Simulation summary

compound  symmetry  case  method  remark  result  observed
titanium molybdenum nitride (TiMoN2)  P-6m2  -  DFT-LDA  -  lattice constant a 2.849 Å; lattice constant c 5.305 Å; density 7.651 g/cm³; mean distance to the nearest neighbour 2.112 Å; shortest distance between two atoms 2.110 Å  -
ordered TiGa0.5Al0.5  Pmmm  -  GGA-PBE  -  lattice constant a 2.833 Å; lattice constant b 4.021 Å; lattice constant c 5.622 Å; density 4.989 g/cm³; mean distance to the nearest neighbour 2.807 Å; shortest distance between two atoms 2.802 Å  -
ordered Zr0.5Ti0.5O2  Pc  -  r2SCAN meta-GGA  -  lattice constant a 4.976 Å; lattice constant b 4.960 Å; lattice constant c 5.371 Å; density 5.117 g/cm³; mean distance to the nearest neighbour 1.918 Å; β of the conventional cell 96.10 °  Zr0.5Ti0.5O2 (orthorhombic, Pbcn): density = 5.15 g/cm³ (theoretical density from unit cell)
WNbO4  Cmmm  N substituting for O (next to 1 Nb and 2 W), 6.25% N  GGA-PBEsol  doubtful: the cells may differ in a second way, such as a distortion that only some of them made, so their differences needn't come from the stated change  lattice constant a 6.924 Å; lattice constant b 6.993 Å; lattice constant c 2.828 Å; mean distance from the doped site to its 3 nearest neighbours 1.957 Å; change in volume per atom 0.671 %  -
3C-SiC  -  -  GGA-PBE  -  lattice constant a 4.378 Å; density 3.174 g/cm³; mean distance to the nearest neighbour 1.896 Å; shortest distance between two atoms other than H 1.896 Å  a = 4.35 Å (fcc), density = 3.19 g/cm³ (β, single crystal, whisker)
SiGe  P-3m1  -  r2SCAN meta-GGA  -  lattice constant a 3.908 Å; lattice constant c 12.92 Å  -
niobium palladium silicide (NbPdSi)  Pnma  -  GGA-PBEsol  -  lattice constant a 6.404 Å; lattice constant b 3.744 Å; lattice constant c 7.413 Å  a = 6.43, b = 3.767, c = 7.444 Å (Guinier powder X-ray diffraction, on the paper's own axes)
strontium hafnium titanium oxide (Sr2HfTiO6)  Amm2  -  GGA-PBEsol  -  lattice constant a 7.916 Å; lattice constant b 5.702 Å; lattice constant c 5.757 Å; density 6.360 g/cm³; mean distance to the nearest neighbour 2.062 Å; mean distance from Hf to its 6 nearest neighbours 2.041 Å  -
ordered Hg0.75Zn0.25Te  P-4m2  -  DFT-LDA  -  lattice constant a 4.458 Å; lattice constant c 12.68 Å  -
NaLiNb2O6  R3  Hg substituting for Li, 1 in 4  GGA-PBE  -  lattice constant a 5.511 Å; lattice constant c 14.04 Å; mean distance from the doped site to its 6 nearest neighbours 2.635 Å; change in volume per atom 4.242 %  -
Sc2Sb2SeTe5  Cm  -  PBE+D3(BJ)  -  lattice constant a 13.91 Å; lattice constant b 3.902 Å; lattice constant c 10.27 Å; density 6.260 g/cm³; mean distance to the nearest neighbour 2.872 Å; β of the conventional cell 92.00 °  -
SnSSe  Cm  -  PBE+D3(BJ)  -  lattice constant a 22.74 Å; lattice constant b 3.751 Å; lattice constant c 8.802 Å; density 5.295 g/cm³; mean distance to the nearest neighbour 2.627 Å; β of the conventional cell 106.3 °  -